Simulation summary

r²SCAN run on Rb2BaW2O8 (space group R-3m) finished: calculated band-gap energy = 5.55 eV
r²SCAN run on barium germanide (BaGe) (space group No. 14) finished: ρ_calc = 5.30 g/cm^3, formation energy with respect to competing phases = 61 meV/atom, cohesive energy (E_coh) = 3.61 eV per atom
r2SCAN+rVV10 run on bismuth scandium oxide (BiScO₃) (space group No. 148) finished: stabilisation energy of the self-trapped hole relative to the delocalised hole = 0.14 eV, position of the hole polaron level relative to the valence band edge = 1.15 eV
HSE run on gadolinium oxide (Gd₂O₃) (space group No. 167) finished: calculated smallest direct gap = 5.81 eV [observed: Gd2O3 (C2/m): optical gap 5.1 eV (roughly, at an unstated temperature, by electron energy-loss spectroscopy, on a thinned polycrystal)]
r2SCAN+U run on mercury chromium oxide (HgCrO₄) (space group No. 141) finished: ΔH_f = -1.20 eV per atom
r²SCAN run on Lu₃HfCo₇Ga intermetallic (space group No. 160) finished: bulk modulus B = 129 GPa
HSE06 (on a learned potential's structures, which DFT didn't relax again where its forces were small, with any size correction from that potential's own relaxations, and in HSE06's lattice) run on cobalt oxide (Co₃O₄) (space group No. 227), ion: O, by: vacancy, directions: 1 finished: O vacancy migration barrier along the lowest-energy path (HSE06) = 1.52 eV
r2SCAN+rVV10 run on As1 Cd1 In1 S1 (space group No. 160) finished: ρ_calc = 5.20 g/cm^3, formation energy with respect to competing phases = 20 meV/atom, cohesive energy (E_coh) = 3.08 eV per atom